Computed values

Within PBEsol, NaCl-type SrO (-2% uniaxial strain along [001]) is found to have an E(ε) − E(0) of 3.967 meV per atom and a stress along the uniaxial loading direction (positive for tension) of -3.763 GPa.

Within PET-OMAD-S (machine-learned potential), monoclinic CdTl2SnSb4 (No. 8) is found to have an atomic volume of 35.4 Å3/atom.

Within PBEsol, NaLiV2Se4 (P2/m) is found to have a shortest center-to-vertex distance in the V coordination polyhedron of 2.516 angstrom and a largest V–ligand distance in the first coordination shell of 2.600 angstrom.

tetragonal Fe6PdPt (No. 123) was studied in PBE, where its total magnetic moment per atom equals 2.07 μ_B/atom.

Within r2SCAN, hexagonal Ti5Ga4 (No. 193) is found to have a length of lattice vector a of 7.823 angstrom, a c-axis lattice parameter of 5.396 angstrom, a density of 6.019 g/cm³, an average nearest-neighbor distance of 2.636 angstrom, a shortest center-to-vertex distance in the Ga coordination polyhedron of 2.608 angstrom and a largest Ga–ligand distance in the first coordination shell of 2.798 angstrom. In the lab, it shows a = 7.861, c = 5.452 Å (diffraction).

monoclinic InGa3O6 (No. 8) (+3% biaxial strain in the (010) plane) was studied in MACE-MPA-0 (machine-learned potential), where its atomic volume equals 12.4 Å3/atom.

orthorhombic Al4Sb3As (No. 38) (+1.6% biaxial strain in the (001) plane) was studied in PBE, where its largest Al–ligand distance in the first coordination shell equals 2.723 angstrom and its relative change in the (001) interplanar spacing equals -1.520 %.

ZrTiO4 (I41/a) was studied in PET-MAD-S 1.6+D3(BJ) (machine-learned potential), where its atomic volume equals 10.6 Å3/atom.

hexagonal HfTaAl3C4 (No. 187) (+1.6% uniaxial strain along [1-100], other dimensions held) was studied in PBEsol, where its average DOS within approximately ±0.4 eV of the Fermi level equals 0.135 states/eV per atom, its E(ε) − E(0) equals 3.648 meV per atom and its stress along the uniaxial loading direction (positive for tension) equals 6.517 GPa.

Within PBE, monoclinic Ti3Nb2Cr3N8 (No. 6) is found to have a total magnetic moment per atom of 0.39 μ_B/atom.

Within HSE06@PBE, cubic HfOS (No. 198) is found to have a theoretical lowest direct band-gap energy E_dir of 4.856 eV.

Within RPBE, trigonal BaMn2SbBi (No. 156) (on the lattice of CaMn2SbBi) is found to have a total magnetic moment per atom of 0.00 μ_B/atom.

tetragonal InAl3Sb4 (No. 115) was studied in PBEsol+D3(BJ), where its theoretical energy gap equals 0.97 eV.

monoclinic Sc3AlN4 (No. 6) (-2% biaxial strain in the (010) plane) was studied in PBE, where its largest Sc–ligand distance in the first coordination shell equals 2.254 angstrom and its relative change in the (010) interplanar spacing equals 2.431 %.

monoclinic YSc2In3N6 (No. 8) (+1.2% biaxial strain in the (001) plane) was studied in MACE-MPA-0 (machine-learned potential), where its atomic volume equals 13.0 Å3/atom.

Within PBEsol, Pb8Se7Te (C2/m) is found to have an atomic volume of 28.9 Å3/atom.

α-alane (AlH3) was studied in PBE, where its atomic volume equals 8.6 Å3/atom. Measurements on AlH3 (Pnnm) find a volume of 9.52 Å³/atom (293 K, diffraction).

Within SCAN, L12 Pt3Pb is found to have a theoretical energy gap of 0.00 eV.

Within PBEsol, zinc blende SiGe is found to have a length of lattice vector a of 5.557 angstrom, a density of 3.899 g/cm³, an average nearest-neighbor distance of 2.406 angstrom, a shortest center-to-vertex distance in the Si coordination polyhedron of 2.406 angstrom and a largest Si–ligand distance in the first coordination shell of 2.406 angstrom.

15R-SiC (-1% biaxial strain in the (0001) plane) was studied in MEAM (force field), where its E(ε) − E(0) equals 3.878 meV per atom and its mean in-plane stress (negative in compression) equals -6.037 GPa.

tetragonal AgInCr2O8 (No. 82) (+1.6% biaxial strain in the (001) plane) was studied in PET-OMAD-S (machine-learned potential), where its atomic volume equals 11.4 Å3/atom.

Within PET-OMAD-S (machine-learned potential), rhombohedral GaBN2 (No. 160) is found to have a formation enthalpy of -0.59 eV/atom.

Within LAK, cubic GeTiO3 (No. 221) is found to have an atomic volume of 11.9 Å3/atom.

Within PBE+U, orthorhombic KVW2O9 (No. 65) is found to have a largest local magnetic moment (spin contribution) of 0.000 μB.

Sb4Al2P3As3 (P3m1) (at 3 GPa) was studied in PBE+D3(BJ), where its atomic volume equals 25.2 Å3/atom.

cubic Cr4C3N (No. 221) was studied in r2SCAN (remark: not the ground state), where its average DOS within approximately ±0.2 eV of the Fermi level equals 0.354 states/eV per atom, its DOS spin polarization near EF equals 55.55 % and its largest local magnetic moment (spin contribution) equals 2.125 μB.

cubic PtFeNi6 (No. 225) was studied in PBEsol, where its formation enthalpy equals -0.06 eV/atom.

Within PW91, rhombohedral Zn2SSe (No. 160) (-1.2% uniaxial strain along [0001]) is found to have an atomic volume of 21.6 Å3/atom.

Hf5TaC4 (P-3m1) was studied in WC, where its theoretical energy gap equals 0.00 eV.

Within LDA, cubic Sr2TiMnO6 (No. 225) (-2.4% biaxial strain in the (001) plane) is found to have a density of 5.849 g/cm³, an average nearest-neighbor distance of 1.996 angstrom, a shortest center-to-vertex distance in the Ti coordination polyhedron of 1.889 angstrom, a largest Ti–ligand distance in the first coordination shell of 1.971 angstrom and a relative change in the (001) interplanar spacing of 1.905 %.

tetragonal Al2AsPO8 (No. 82) was studied in HSE06@PBE, where its theoretical energy gap equals 6.67 eV.

TaW4 (C2/m) (-1.2% biaxial strain in the (001) plane) was studied in PBE, where its average DOS within approximately ±0.2 eV of the Fermi level equals 0.376 states/eV per atom, its E(ε) − E(0) equals 7.343 meV per atom and its mean in-plane stress (negative in compression) equals -6.056 GPa.